With r²SCAN, we obtain for the (110) surface of BeO (space group F-43m) (5.4 Å film) an electron affinity χ of 1.19 eV. In experiments on BeO (P63mc), the electron affinity is 1.5 eV. Calculations on the (100) surface of BaMg2PtAu (space group I4mm) (4.4 Å film) with r²SCAN+D3(BJ) (remark: doubtful) yield a N(E) within ~0.2 eV of EF of 0.629 states/eV per atom. Calculations on an Al2Ni3Co2(0 0 1) slab (space group C2/m) (11.2 Å thick) with WC yield a N(E) within ~0.2 eV of EF of 1.135 states/eV per atom, an electron spin polarization in an energy window around EF of -54.20 % and a largest on-site spin moment of 1.673 μ_B. With HSE06, we obtain for an InZnZr4C2(11-20) slab (space group P-6m2) (6.6 Å thick) a calculated E_gap of 0.00 eV. Calculations on Sb4As2TeS3 (space group Cm) with PET-OMAD-S (machine-learned potential) (remark: doubtful: it includes the strain energy of another functional's geometry) yield a ΔHf of -0.14 eV/atom. With r²SCAN, we obtain for a neutral Pt antisite on the Sc site (Pt(Sc)) in ZnPtSc (space group Cmcm) (36-atom supercell, referenced to the pure elements) a ΔEf of 2.09 eV. With r²SCAN+SOC, we obtain for Cu substituting for Rh in MgScRhZn (space group F-43m) (1 in 8) a substitutional energy of 0.90 eV. With MACE-MPA-0 (machine-learned potential), we obtain for FeNa2Br4 (space group Cmmm) a compression modulus of 18 GPa. Calculations on an atomically thin sheet of ReWTaS6 (space group Cm) (1 layer thick) with SevenNet-0+D3(BJ) (machine-learned potential) yield a cleavage energy Ecl of 0.58 J/m2. With BEEF-vdW, we obtain for a neutral Fe vacancy (Vac(Fe)) in FeWV2 (space group Fm-3m) (32-atom supercell, referenced to the pure elements) a ΔEf of 3.10 eV. With HSE06, we obtain for a neutral Fe vacancy (V(Fe)) in FeSb2O6 (space group P42/mnm) (36-atom supercell, referenced to the pure elements) (remark: doubtful: it includes the strain energy of another functional's geometry) a ΔEf of 4.24 eV. With vdW-DF3-opt1, we obtain for ReW3S2Se6 (space group Pm) (remark: doubtful: the cell's symmetry or starting geometry may have kept it from a lower structure) a N(E) within ~0.4 eV of EF of 0.205 states/eV per atom. With HSE06, we obtain for a neutral Ru vacancy (Vac(Ru)) (site 1 of 3) in Ru5VSc4 (space group P4/mmm) (40-atom supercell, referenced to the pure elements) (remark: doubtful: it includes the strain energy of another functional's geometry) a ΔEf of 1.28 eV. With PBEsol+D3, we obtain for Li2SnS2Se (space group Cmc21) (remark: doubtful: it includes the strain energy of another functional's geometry) a ΔHf of -0.94 eV/atom. Calculations on a neutral Li-on-Te antisite in a sheet of Li2TeI6 (63-atom cell) with r²SCAN yield a calculated widest gap in the density of states around EF of 1.990 eV and a calculated highest occupied to lowest unoccupied eigenvalue gap of 0.000 eV. Calculations on Mn4Pd3Co2 (space group C2/m) with r²SCAN yield a total magnetic moment per atom of 2.14 μ_B/atom. With vdW-DF3-opt1, we obtain for a TaInBaO5(1 1 0) slab (space group C2/c) (11.0 Å thick) (remark: doubtful: it includes the strain energy of another functional's geometry) a surface energy σ of 0.89 J/m2. With HSE06, we obtain for an AuAgK2S2(0 1 0) slab (space group C2/m) (6.3 Å thick) a calculated lowest direct band-gap energy E_dir of 3.060 eV. With PBEsol, we obtain for a neutral P antisite on the Sb site (P(Sb)) (site 3 of 4) in Ga4InPSb4 (space group R3m) (30 atoms per supercell) (remark: doubtful: it relaxed to a cell whose proportions differ from the given one's by over 8%) a N(E) within ~0.4 eV of EF of 0.085 states/eV per atom. Calculations on a Co2Fe5(10-11) slab (space group R-3m) (10.1 Å thick) with vdW-DF2 (remark: doubtful: it includes the strain energy of another functional's geometry) yield a surface energy σ of 2.17 J/m2. With HSE06, we obtain for Ta substituting for Ti in TiMo2Si2C5 (space group R3m) (1 in 4) a N(E) within ~0.4 eV of EF of 0.289 states/eV per atom. With r²SCAN, we obtain for a Sr dopant on a Ba site (Sr(Ba)) in SrSi2-type BaSi2 (on 1 of 8 sublattice sites) a unit-cell edge length a of 6.713 Å, a mean dopant-site bond length (CN = 8) of 3.349 Å and an atomic volume change ΔΩ/Ω0 of -1.040 %. With r²SCAN, we obtain for a Co3NbTi2(0 0 1) slab (space group Imma) (11.7 Å thick) a surface energy σ of 2.52 J/m2. With mBEEF, we obtain for AgNi3Al4 (space group P-4m2) a N(E) within ~0.4 eV of EF of 0.336 states/eV per atom. Calculations on NbTe2 (space group P63/mmc) with rVV10 yield a V/N of 27.7 Å3/atom. As measured, NbTe2 (C2/m) has a volume of 26.20 Å³/atom (diffraction). With PBEsol0, we obtain for RhKTe2 (space group R-3m) a calculated widest gap in the density of states around EF of 1.659 eV and a calculated highest occupied to lowest unoccupied eigenvalue gap of 1.659 eV. With HSE06, we obtain for AlMoTiC (space group P63mc) a N(E) within ~0.2 eV of EF of 0.342 states/eV per atom. With HSE06, we obtain for a NiBaGe(1 0 0) slab (space group Pnma) (11.7 Å thick) a N(E) within ~0.2 eV of EF of 0.568 states/eV per atom. With PBEsol, we obtain for Sn2Fe (space group I4/mcm) (remark: not the ground state) a N(E) within ~0.4 eV of EF of 0.622 states/eV per atom, an electron spin polarization in an energy window around EF of -32.73 % and a largest on-site spin moment of 1.598 μ_B. In experiments on it, the ordered moment is 1.7 μB (for Fe, 5 K, magnetic structure in MAGNDATA). With WC, we obtain for a GaNa3I4(1 0 0) slab (space group I4/mmm) (12.8 Å thick) an ionization potential of 4.85 eV. Calculations on Mo2W3Ge2Si8 (space group C2/m) with r²SCAN yield a unit-cell edge length a of 7.882 Å, a cell length b of 4.572 Å, a c of 12.08 Å, a mass per unit volume of 8.982 g/cc, an average nearest-neighbor distance ⟨dNN⟩ of 2.591 Å and an angle β between the conventional lattice vectors a and c of 109.0 deg. Calculations on a Se dopant on a B site (Se(B)) in FeW2B2 (space group P4/mbm) (on 1 of 12 sublattice sites) with HSE06 (remark: doubtful: it includes the strain energy of another functional's geometry) yield a substitutional energy of 5.39 eV.